Computed values

Lu3NaO4Cl2 [Cmcm, #63]
functional: PBE
net moment: 0.00 μB per atom

RbPbIO6 [P6322]
functional: r2SCAN+rVV10
shear modulus: 21 GPa
Young's modulus: 56 GPa

Zn8Hf4La [P6/mmm, #191], species: O2
functional: r2SCAN
energy given off on taking up O2: 11.79 eV per molecule
mass that the first step takes up as O2: 0.8 %

CrMn2Cs2Se4 [Ibam, #72]
functional: HSE06
energy of formation: -1.15 eV per atom

MgCr3O6 [R3]
functional: r2SCAN+rVV10
largest atomic moment: 2.24 μB
magnetisation: 0.00 T
lead of parallel spins over the best other order: -4.6 meV per magnetic atom

ThC7 [P-3m1, #164], spin polarization neglected
functional: r2SCAN+rVV10
volume: 11.7 Å³ per atom

Ca2Ag3Bi3S8 [R-3m]
functional: r2SCAN
volume: 22.6 Å³ per atom

Ba2TiGeO6 [Fm-3m]
functional: r2SCAN
net moment: 0.00 μB per atom

PdRbF4 [P4/mmm, #123]
functional: r2SCAN
density: 4.27 g/cm³
energy above competing phases: 62 meV/atom
cohesive energy: 3.44 eV/atom
states at Fermi level: 0.10 per eV per atom

ordered Ta0.5Nb0.5N [I-4, #82]
functional: r2SCAN
net moment: 0.00 μB per atom

AlMo2Ti2C3 [P63/mmc, #194]
functional: r2SCAN
energy of formation: -0.65 eV per atom

Hf3Li3N5 [R3m, #160]
functional: r2SCAN
energy of formation: -1.52 eV per atom

Cs6PtSeI2 [P21/m]
functional: HSE06
theoretical band gap: 2.47 eV

Sn3Ti4Li [P-6c2, #188]
functional: PBE
net moment: 0.00 μB per atom

Rb2KInF6 [C2/c]
functional: r2SCAN
theoretical band gap: 6.16 eV

AlNaS2 [I4/mcm, #140]
functional: G₀W₀@r2SCAN
theoretical excess of the least direct gap over the band gap by G0W0, before the exciton: 0.27 eV

Ti2Hf3N4Cl2 [P-3m1, #164]
functional: PBE
theoretical band gap: 0.00 eV

AuCuRb2Br6 [I4/mmm, #139]
functional: HSEsol
volume: 31.0 Å³ per atom

Ba2CuPdO4 [Pmma]
functional: r2SCAN+rVV10
density: 6.31 g/cm³
energy above competing phases: 46 meV/atom
cohesive energy: 4.90 eV/atom

MnSeO3 [R-3]
functional: r2SCAN+U
net moment: 0.00 μB per atom

Ti2B2C [P63/mmc]
functional: PBE
bulk modulus: 247 GPa

LiCsSO4 [P21/c, #14]
functional: r2SCAN0
volume: 16.0 Å³ per atom
experimental value: LiCsSO4 (Pnma): volume 16.19 Å³/atom (diffraction)

BeLiPO4 [I-4, #82]
functional: HSE06
net moment: 0.00 μB per atom

Lu2Pt3Au3 [R-3m]
functional: r2SCAN
net moment: 0.00 μB per atom

Sn3Ca5 [I4/mcm, #140]
functional: r2SCAN
volume: 30.7 Å³ per atom

Ga6Np [P4bm, #100]
functional: r2SCAN
density: 8.01 g/cm³
energy above competing phases: 21 meV/atom
cohesive energy: 3.32 eV/atom
states at Fermi level: 0.18 per eV per atom

BeSiF6 [Imm2, #44]
functional: HSE06
theoretical least direct gap: 9.56 eV
density: 2.73 g/cm³
energy above competing phases: 122 meV/atom

CaCO2(SO4) [C2/c]
functional: r2SCAN
density: 2.45 g/cm³
energy above competing phases: 64 meV/atom
cohesive energy: 5.29 eV/atom

Cs2CdICl3 [P21/m]
functional: r2SCAN+rVV10
density: 3.79 g/cm³
energy above competing phases: 41 meV/atom
cohesive energy: 2.99 eV/atom

FePO3F [Cmc21, #36]
functional: r2SCAN+U
volume: 11.9 Å³ per atom

Co9Ni4H3 [R-3m]
functional: r2SCAN
energy of formation: 0.03 eV per atom

KBaSb [F-43m]
functional: r2SCAN+rVV10
volume: 45.9 Å³ per atom